Calculated properties

[vdW-DF-cx] HfO₂ (space group C2/m): computed VBM–CBM gap = 4.48 eV [experiment: HfO2 (phase not stated): band gap = 5.6 eV (approximate, gate dielectric)]
[M11] IrSbTe (space group P2₁3): computed VBM–CBM gap = 5.62 eV
[HSE06] Co4NiPtGa6 (space group I4/mmm), at 5 GPa: computed VBM–CBM gap = 0.00 eV
[AM05+SOC] RuAl2 (space group I4/mmm), +0.75% uniaxial strain along [001]: computed VBM–CBM gap = 0.00 eV [experiment: unstrained RuAl2 (Fddd): band gap = 0.3 eV (polycrystal, 95% dense, Arrhenius fit of resistivity above 500 K)]
[DD-RSH-CAM] MgPbAsP (space group I2₁2₁2₁): computed VBM–CBM gap = 0.64 eV
[HSE06+D3(BJ)] TaSe₂ (space group R3̄m), under uniaxial strain of -0.75% in the [112̄0] direction: computed VBM–CBM gap = 0.00 eV [experiment: unstrained TaSe2 (P63/mmc): band gap = 0 eV (a metal, no gap)]
[r2SCAN+rVV10] Pt2Ag3 (space group R-3m): computed VBM–CBM gap = 0.00 eV
[DD-RSH-CAM+SOC] In3GaSe2S2 (space group R3m), +3% uniaxial strain along [11-20]: computed VBM–CBM gap = 1.51 eV
[r2SCAN] NbCu₃ (space group I4/mmm): computed VBM–CBM gap = 0.00 eV
[LDA] TlBiS₂ (space group R3̄m), at 1 GPa: computed VBM–CBM gap = 0.00 eV [experiment: TlBiS2 (R-3m) at ambient pressure: band gap = 0.4 eV]
[r2SCAN] Pd₂CuSn₄ (space group R3̄m), ε_biax = -0.8% in the (101̄0) plane: computed VBM–CBM gap = 0.00 eV
[AM05] VFe₂Ni (space group P4/mmm), at 2.5 GPa (remark: doubtful): computed VBM–CBM gap = 0.00 eV